{"formula": "trigonal Al4N3P", "sg": "P3m1, No. 156", "xc": "r²SCAN", "enthalpy of formation [eV/atom]": -1.14}
{"formula": "rhombohedral Li2GeTeO6", "sg": "R3, No. 146", "xc": "PBEsol", "V/N [Å³ per atom]": 10.5}
{"formula": "orthorhombic InGaAlAs3", "sg": "Imm2, No. 44", "xc": "r²SCAN", "calculated min. direct gap [eV]": 0.988}
{"formula": "orthorhombic NbMoSe4", "sg": "Pmmn, No. 59", "case": "atomically thin sheet, number of layers: 2", "xc": "PBE+D3(BJ)", "mean nearest-neighbour distance [Å]": 2.547, "height difference Δz between the highest and lowest atoms [Å]": 9.709, "mean interlayer distance [Å]": 6.288}
{"formula": "trigonal V2NbB3", "sg": "P-3m1, No. 164", "xc": "RPBE", "N(E) within ~0.4 eV of EF [states/eV per atom]": 0.281}
{"formula": "Ti2AlC MAX phase", "sg": "P63/mmc", "xc": "PBE", "N(E) within ~0.2 eV of EF [states/eV per atom]": 0.347}
{"formula": "orthorhombic InGa2P3", "sg": "Cmc21, No. 36", "xc": "PBE", "Γ-point frequency of the computational cell's topmost phonon branch [1/cm]": 356.9, "energy relative to the composition-weighted average of GaP and InP in their P63mc forms [meV per atom]": 7.272}
{"formula": "hexagonal Ga2ScN3", "sg": "P63mc, No. 186", "case": "neutral vacancy on the gallium sublattice (site 1 of 2), supercell of 48 atoms", "xc": "r²SCAN+D3(BJ)-ATM", "calculated widest gap in the density of states around EF [eV]": 1.015, "calculated energy separation between the highest filled and lowest empty states [eV]": 0.377}
{"formula": "Al2PAs", "sg": "R3m", "case": "(11-20) surface, 9.9 Å film", "xc": "HSE06", "calculated VBM–CBM gap [eV]": 1.54}
{"formula": "tetragonal diplatinum silicide (Pt2Si)", "sg": "I4/mmm, No. 139", "case": "neutral silicon-on-platinum antisite, supercell of 24 atoms", "xc": "PBEsol", "N(E) within ~0.4 eV of EF [states/eV per atom]": 0.364}
{"formula": "(0001)-oriented β-silicon nitride surface", "sg": "P63/m, No. 176", "case": "7.3 Å thick layer", "xc": "PW91", "calculated min. direct gap [eV]": 1.916, "lab value": "bulk Si3N4 (cubic spinel, Fd-3m): band gap = 4.8 eV (powder, soft X-ray absorption and emission spectroscopy)"}
{"formula": "SbGaSe2Te", "sg": "Cm", "xc": "PBE+D3(BJ)", "lattice parameter along the a axis [Å]": 18.89, "cell length b [Å]": 3.933, "unit cell dimension c [Å]": 6.914, "crystallographic density Dx [g/cm^3]": 6.207, "mean nearest-neighbour distance [Å]": 2.739, "lattice parameter β (conventional cell) [°]": 96.38}
{"formula": "monoclinic ordered BeCd0.5Zn0.5Te1.5Se0.5", "sg": "Cm, No. 8", "xc": "HSE06@PBE", "calculated VBM–CBM gap [eV]": 2.44}
{"formula": "(11-20)-oriented rhombohedral B2NP surface", "sg": "R3m, No. 160", "case": "13.0 Å thick layer", "xc": "PBEsol", "mean nearest-neighbour distance [Å]": 1.646, "film thickness t from the outermost nuclear positions [Å]": 12.41, "min. internuclear distance [Å]": 1.482}
{"formula": "wurtzite Si0.5Ge0.5", "sg": "P63mc, No. 186", "xc": "HSE06@PBE", "calculated min. direct gap [eV]": 1.036}
{"formula": "Li4PH", "sg": "I41/a", "case": "(001) surface, 15.1 Å film", "xc": "r²SCAN", "E_surf [J m-2]": 0.73}
{"formula": "(010)-oriented orthorhombic ordered Hf0.5Ti0.5O2 surface", "sg": "P21212, No. 18", "case": "5.1 Å thick layer", "xc": "rev-vdW-DF2", "EA [eV]": 4.07}
{"formula": "tetragonal ordered InSb0.5P0.5", "sg": "P-4m2, No. 115", "xc": "PBE", "remark": "doubtful: it includes the strain energy of another functional's geometry", "energy relative to the composition-weighted average of InP and InSb in their F-43m forms [meV per atom]": 50.57}
{"formula": "orthorhombic InBAlAs3", "sg": "Imm2, No. 44", "case": "neutral aluminum-on-indium antisite, 30-atom supercell, referenced to the pure elements", "xc": "MACE-MPA-0 (machine-learned potential)", "formation energy E_f [eV]": -0.70}
{"formula": "tetragonal Ge3C", "sg": "P-4m2, No. 115", "case": "neutral carbon-on-germanium antisite (next to 4 Ge), 32-atom simulation cell, Ge-rich chemical potentials", "xc": "RPBE", "remark": "doubtful: it includes the strain energy of another functional's geometry", "formation energy E_f [eV]": -1.88}
{"formula": "3R-molybdenum diselenide", "case": "atomically thin sheet, 1-layer", "xc": "rev-vdW-DF2", "EA [eV]": 4.02}
{"formula": "WMoSSe3", "sg": "Cm", "xc": "PBE+D3(BJ)", "V/N [Å³ per atom]": 19.2}
{"formula": "SnPb3S4", "sg": "Pm-3m", "xc": "SevenNet-0 (machine-learned potential)", "V/N [Å³ per atom]": 26.5}
{"formula": "trigonal BaSr2Hg3", "sg": "P-3m1, No. 164", "xc": "revPBE", "N(E) within ~0.4 eV of EF [states/eV per atom]": 0.626, "directionally averaged bare plasma frequency [eV]": 4.323, "intraband plasma frequency ωp (E ∥ ab) [eV]": 4.287, "Drude plasma energy ħω_p along the c axis [eV]": 4.394, "product of resistivity and electron mean free path, averaged over directions [10⁻¹⁶ Ω m²]": 17.68, "ab-plane ρ × λ [10⁻¹⁶ Ω m²]": 17.95}
{"formula": "triclinic ordered ZnSi0.25Ge0.75N2", "sg": "P1, No. 1", "xc": "MACE-MPA-0 (machine-learned potential)", "bulk modulus B [GPa]": 176}
{"formula": "monoclinic AgPS3", "sg": "C2/m, No. 12", "xc": "PET-MAD-S 1.6 (machine-learned potential)", "V/N [Å³ per atom]": 22.1, "lab value": "volume = 21.13 Å³/atom (diffraction)"}
{"formula": "TiAg", "sg": "P4/nmm", "case": "(100) surface, 8.5 Å film", "xc": "r²SCAN", "calculated VBM–CBM gap [eV]": 0.00}
{"formula": "(110)-oriented tetragonal LaMgSi surface", "sg": "I41md, No. 109", "case": "7.7 Å thick layer", "xc": "PBEsol", "remark": "doubtful: it includes the strain energy of another functional's geometry", "E_surf [J m-2]": 1.05}
{"formula": "tetragonal ordered GaP0.5Sb0.25As0.25", "sg": "I-4, No. 82", "case": "neutral gallium-on-arsenic antisite, 40-atom supercell, referenced to the pure elements", "xc": "LDA", "remark": "doubtful: it includes the strain energy of another functional's geometry", "formation energy E_f [eV]": 1.83}
{"formula": "tetragonal CoNiSi4", "sg": "P4/mmm, No. 123", "case": "neutral cobalt-on-silicon antisite, supercell of 24 atoms", "xc": "PBEsol", "N(E) within ~0.4 eV of EF [states/eV per atom]": 0.371, "degree of spin polarisation around EF [%]": -8.29, "maximum site-projected spin moment [Bohr magnetons]": 1.214}
{"formula": "MgZnAl4O8", "sg": "F-43m", "case": "neutral O vacancy (next to 3 Al and 1 Zn), 28-atom cell, from the pure elements", "xc": "PBE+D4", "remark": "doubtful: it includes the strain energy of another functional's geometry", "formation energy E_f [eV]": 5.83}
{"formula": "antiperovskite Sr3PbO", "sg": "Pm-3m", "xc": "MACE-MPA-0 (machine-learned potential)", "V/N [Å³ per atom]": 28.0, "lab value": "volume = 27.32 Å³/atom (diffraction)"}